| crystal | symmetry | case | theory | remark | result | expt. |
|---|---|---|---|---|---|---|
| HfGe2Si3N8 | R-3m | - | PBEsol | doubtful | mean high-frequency relative permittivity 6.904; average lattice thermal conductivity at 300 K 12.80 W/mK; κ_lat ⊥ c at 300 K 12.10 W/mK; directionally averaged long-wavelength refractive index 2.628 | - |
| Mg2Sc3Ag | P4/mmm | - | optB88-vdW | - | formation energy from the elements -0.13 eV/atom | - |
| Nb5Cu | Cmmm | - | MACE-MPA-0 (machine-learned potential) | - | isotropic shear modulus μ (Hill approximation) 42.89 GPa; modulus of elasticity (Hill average) 118.5 GPa; ν (Hill average) 0.382; polycrystalline longitudinal elastic wave velocity vl 5.139 km/s; S-wave velocity of the polycrystalline material 2.249 km/s; elastic-constant Debye temperature TD 292.7 K | - |
| CuGa2Pt4Y | P4/mmm | on the lattice of YRh4CuGa2 | HSE06 | - | calculated band gap 0.00 eV | - |
| AlGaK2Te4 | I-42m | - | HSE06 | - | volume per atom 32.9 Å^3/atom | - |
| Rb2PoI6 | I4/m | - | PET-MAD-S 1.6 (machine-learned potential) | - | formation energy from the elements -1.12 eV/atom | - |
| InIr2Ti | P4/mmm | - | LDA | - | volume per atom 15.3 Å^3/atom | - |
| GeRu2 | Immm | - | r2SCAN+SOC | - | density of states N(E) averaged over approximately EF ± 0.4 eV 0.923 states/eV per atom | - |
| Au2Pt3 | P-3m1 | +3% biaxial strain in the (11-20) plane, other dimensions held | EAM (force field) | without LO-TO splitting | highest phonon wavenumber at q = 0 (without LO–TO splitting) 114 1/cm | - |
| chalcopyrite CuGaSe2 | I-42d | - | WC | doubtful: the gap is so narrow that the bands may be crossed or inverted | calculated band gap 0.09 eV | band gap 1.68 eV (chalcopyrite, 300 K) |
| BiGa4PSb2 | Pmm2 | - | r2SCAN | - | density of states N(E) averaged over approximately EF ± 0.2 eV 0.020 states/eV per atom | - |
| Cd2Hg2STe3 | R3m | - | optB88-vdW | - | volume per atom 34.5 Å^3/atom | - |
| CrMoNb | Imma | - | r2SCAN | - | density of states N(E) averaged over approximately EF ± 0.4 eV 1.050 states/eV per atom; frequency of the highest optical mode at Γ in the computed cell 379.0 1/cm; alloy formation enthalpy from the Fd-3m parent compounds NbCr2 and NbMo2 28.91 meV per atom | - |
| NNbO2Sr | P4mm | - | TASK | - | calculated band gap 2.45 eV | NNbO2Sr (alloy, I4/mcm): band gap 1.9 eV (optical absorption edge) |
| Ca2GaO6Pt | R-3 | at 8 GPa | r2SCAN | - | volume per atom 10.8 Å^3/atom | - |
| Ba2N2H | C2/c | - | PBEsol | - | formation energy from the elements -0.66 eV/atom | - |
| GeO8SiSn2 | I-4m2 | - | HISS | - | C13 169.4 GPa; C33 475.8 GPa; C44 74.74 GPa; ν (Hill average) 0.333; polycrystalline longitudinal elastic wave velocity vl 7.834 km/s; S-wave velocity of the polycrystalline material 3.923 km/s | - |
| Mg2PRu2 | P4/mbm | - | HSEsol | - | volume per atom 15.2 Å^3/atom | - |
| Mn2P2Sr | P-3m1 | on the lattice of CaMn2P2 | r2SCAN | - | density of states N(E) averaged over approximately EF ± 0.2 eV 0.602 states/eV per atom; spin polarization near the Fermi level -21.76 %; highest spin moment of any atom 2.837 μ_B | - |
| B2PN | R3m | - | QSGW | - | calculated minimum direct band gap 2.740 eV | - |
| BaSi | Pnma | - | MS-PBEl | doubtful: it includes the strain energy of another functional's geometry | formation energy from the elements -0.41 eV/atom | BaSi (Cmcm): formation enthalpy -100.2 kJ/mol (powder, Knudsen effusion vapour pressures) |
| BiIn4Sb3 | P-43m | - | CAM-B3LYP | - | calculated band gap 1.61 eV | - |
| N2NbTa | Pmma | - | PET-OMat-S (machine-learned potential) | - | isotropic shear modulus μ (Hill approximation) 178.3 GPa; modulus of elasticity (Hill average) 454.8 GPa; ν (Hill average) 0.276; polycrystalline longitudinal elastic wave velocity vl 7.053 km/s; S-wave velocity of the polycrystalline material 3.926 km/s; elastic-constant Debye temperature TD 588.2 K | - |
| CHfN5Ti5 | P3m1 | - | r2SCAN | - | density of states N(E) averaged over approximately EF ± 0.4 eV 0.360 states/eV per atom | - |
| Al3BN2P2 | P-4m2 | +0.8% biaxial strain in the (001) plane | r2SCAN | - | volume per atom 13.0 Å^3/atom | - |
| Ba2MgPd | R3m | - | r2SCAN | - | basal-plane resistivity scaling figure of merit (ρ0λ) 43.66 10⁻¹⁶ Ω m²; c-axis resistivity–mean free path product 36.86 10⁻¹⁶ Ω m² | - |
| La3Lu3Bi2O6 | Cm | - | r2SCAN | - | crystallographic density Dx 8.662 g/cm^3; ⟨dNN⟩ 2.389 Å; unit cell dimension a 13.47 Å; lattice parameter b 3.997 Å; lattice constant c 11.89 Å; β (conventional cell) 119.3 deg | - |
| MoSi4TiZr2 | Pm | - | PBEsol | - | formation energy from the elements -0.75 eV/atom | - |
| Cu3Au-type Ir3Ta | - | at 8 GPa | rMS-RPBEl | - | volume per atom 14.3 Å^3/atom | Ir3Ta (Pm-3m) at ambient pressure: volume 14.67 Å³/atom (diffraction) |
| Cd3HgTe4 | R3m | - | HSE06 | - | calculated band gap 0.90 eV | Cd0.75Hg0.25Te (alloy, F-43m): optical gap 1.15 eV (film, electrodeposited as x = 0.72, annealed at 300 C with Hg loss, optical absorption) |
| Hf4STe | Amm2 | - | PBEsol | - | volume per atom 20.7 Å^3/atom | - |
| F5InSn | Immm | +0.75% biaxial strain in the (001) plane | SevenNet-0 (machine-learned potential) | - | volume per atom 21.2 Å^3/atom | - |